First-principles data

According to PBEsol, In4GaAs5 (space group #119) has a computed band gap of 0.00 eV. In experiments on In0.8Ga0.2As (alloy, zinc blende, F-43m), the band gap is 0.56 eV (film, 77 K, photoluminescence). According to PBEsol, Ti3Mo2Co (space group P4/mmm) has a computed band gap of 0.00 eV. At the LDA level, La10ZnAgPb6 (space group #162) shows a computed band gap of 0.00 eV. At the SCAN level, rutile-type silicon(IV) oxide shows a computed band gap of 6.40 eV. In the lab, SiO2 (P42/mnm) shows an optical gap of 8.75 eV (single crystal, 290 K, optical absorption threshold). According to LDA, a (10-10)-oriented surface of Rb2CdSnCl6 (space group #148) (8.7 Å film) has a computed band gap of 2.82 eV. At the LC-ωPBE level, MgGeAs2 (magnesium germanium diarsenide) (space group #122) shows a computed band gap of 5.84 eV. According to HISS, Sc4AuSe3 (space group #13) has a computed band gap of 0.00 eV. At the HSE12s level, HfZrCoNi (space group #38) shows a computed band gap of 0.00 eV. At the HSE06 level, Ti5WZn2 (space group #139) shows a computed band gap of 0.00 eV. According to HSE12s, a (001)-oriented surface of CsRb4Br5 (space group #71) (12.2 Å film) has a computed band gap of 4.85 eV. At the HSE06+D3 level, Bi6SeS5Te3 (space group #8) shows a computed band gap of 1.83 eV. According to HSE06, HgCd3S4 (space group Amm2) has a computed band gap of 1.44 eV. At the HSE06 level, a (101)-oriented surface of Pt4PdZn5 (space group #123) (11.2 Å film) shows a computed band gap of 0.00 eV. At the r2SCAN level, HfFeNiSi2 (space group #119) shows a computed band gap of 0.00 eV. According to HSE12s, a (010)-oriented surface of Al5As2Sb3 (space group #8) (8.4 Å film) has a computed band gap of 1.39 eV. At the r2SCAN+D3(BJ) level, a 2D form of Bi5SbS2Te7 (space group #8) (1 layer) shows a computed band gap of 1.17 eV. According to HSE06, a (010)-oriented surface of TiMoAl2 (space group #44) (8.4 Å film) has a computed band gap of 0.00 eV. At the HSE06 level, Ag2HgSnS3Te (space group #8) shows a computed band gap of 0.69 eV. According to r2SCAN, Sc5SeS5 (space group #12) has a computed band gap of 0.00 eV. At the HSE06 level, Ba6Au2Al (space group #69) shows a computed band gap of 0.00 eV. At the r2SCAN level, a (101)-oriented surface of scheelite-type calcium molybdenum oxide (space group #88) (4.7 Å film) shows a computed band gap of 4.82 eV. Experiment gives bulk CaMoO4 (tetragonal scheelite, I41/a) a band gap of 4.5 eV (single crystal, optical absorption). According to PBEsol+DMFT, CaNi3PdGa6 (space group Amm2) has a computed band gap of 0.00 eV. At the PBEsol level, Y2Ir6B (space group #225) shows a computed band gap of 0.00 eV. At the PBEsol+SOC level, a (001)-oriented surface of UMn4P2 (space group #136) (3.6 Å film) (remark: doubtful) shows a computed band gap of 0.00 eV.